First-principles data

Formula & Space group & Case & Method & Remark & Result & experiment \\
\hline
Ni₂TiLaGe₂ & No. 164 & - & DFT-PBEsol & without LO-TO splitting & highest optical phonon frequency at Γ 259 1/cm & - \\
CsCl-type CoSi & Pm-3m & +2.25% shear strain between [001] and [110] & DFT-HSE06 & without LO-TO splitting & highest optical phonon frequency at Γ 302 1/cm & unstrained CoSi (B20 cubic, P213): highest zone-centre phonon 423.4 cm⁻¹ (single crystal, 40 K, inelastic neutron scattering) \\
CuLi₄ & No. 139 & - & DFT-PBEsol & - & K_0 21 GPa & - \\
HfZrS3Te & P3m1 & - & BLYP+SOC & - & density of electronic states g(E) within roughly 0.2 eV on either side of the Fermi level 0.239 states/eV per atom & - \\
ZrV2S2Se4 & C2 & - & rVV10 & - & density of electronic states g(E) within roughly 0.2 eV on either side of the Fermi level 0.517 states/eV per atom; spin polarisation near the Fermi level 77.07 %; maximum spin magnetic moment on a single atom 1.134 Bohr magnetons & - \\
CsCl-type PdMn & - & +1.8% shear strain between [110] and [001] & MACE-MPA-0 (machine-learned potential) & not the ground state & strain energy 1.369 meV atom⁻¹; shear component of the stress tensor 1.605 GPa & - \\
AuCuBa₂ & No. 194 & - & DFT-PBEsol & - & K_0 20 GPa & - \\
HfV₃CN₃ & No. 107 & - & MACE-MPA-0 (machine-learned potential) & - & E_form -1.02 eV atom⁻¹ & - \\